Calculated properties

Compound & Space group & Case & Theory & Remark & top zone-centre optical mode [cm⁻¹] & observed \\
\hline
Au$_{3}$VSe$_{4}$ & P$\bar{4}$3m, No. 215 & - & hybrid DFT (HSE06) & without LO-TO splitting & 298 & - \\
ordered Ge$_{0.25}$Si$_{0.75}$ & I$\bar{4}$2d, No. 122 & -1.5% axial strain in the [100] direction & hybrid DFT (HSE06) & without LO-TO splitting & 514 & Ge0.25Si0.75 (diamond-type random alloy, Fd-3m): highest zone-centre phonon 502 cm⁻¹ (film, 300 K, Raman scattering) \\
AgInAt$_{4}$ & I$\bar{4}$, No. 82 & under biaxial strain of +1.6% in the (001) plane & DFT (PBEsol) & without LO-TO splitting & 151 & - \\
rocksalt InSe & Fm$\bar{3}$m, No. 225 & under biaxial strain of +1.5% in the (001) plane & DFT (PBEsol) & doubtful: the k-mesh, or the interpolation on it, may be too coarse; without LO-TO splitting & 121 & unstrained InSe (gamma (layered), R3m): highest zone-centre phonon 227 cm⁻¹ (Raman) \\
Li$_{2}$MgCdBiSb & Pmm2, No. 25 & [001]–[100] shear strain: +3.6% & hybrid DFT (HSE06) & without LO-TO splitting & 312 & - \\
Ga$_{3}$AlN$_{3}$Sb & Amm2, No. 38 & - & hybrid DFT (HSE06) & without LO-TO splitting & 557 & - \\
CaGeN & P4/nmm, No. 129 & +3% axial strain in the [001] direction & DFT (PBEsol) & without LO-TO splitting & 682 & - \\
2Ha-TaSe$_{2}$ & - & [1$\bar{1}$00]–[0001] shear strain: +1.12% & HSE06+D3(BJ) & without LO-TO splitting & 285 & - \\